Simulation summary

According to a learned potential, at 300 K with vibrations, on a structure that the potential relaxed and DFT didn't, Mg2Ge3O8 (C2/m) has a V(300 K) from an ML potential including phonons of 10.27 Å³/atom. At the a learned potential, at 300 K with vibrations, on a structure that the potential relaxed and DFT didn't level, Al2GeTe (I-42d) shows a V(300 K) from an ML potential including phonons of 26.47 Å³/atom. In experiments on InSc3N (Pm-3m), the volume is 17.60 Å³/atom (diffraction). At the a learned potential, at 300 K with vibrations, on a structure that the potential relaxed and DFT didn't level, antiperovskite InSc3N (Pm-3m) shows a V(300 K) from an ML potential including phonons of 17.61 Å³/atom. At the a learned potential, at 300 K with vibrations, on a structure that the potential relaxed and DFT didn't level, Ti2ZnMgO6 (R3) shows a V(300 K) from an ML potential including phonons of 10.31 Å³/atom. Measurements on GaRhLi2 (F-43m) find a volume of 13.72 Å³/atom (diffraction). At the a learned potential, at 300 K with vibrations, on a structure that the potential relaxed and DFT didn't level, GaRhLi2 (F-43m) shows a V(300 K) from an ML potential including phonons of 13.33 Å³/atom. At the a learned potential, at 300 K with vibrations, on a structure that the potential relaxed and DFT didn't level, MoYN3 (C2/c) shows a V(300 K) from an ML potential including phonons of 14.28 Å³/atom.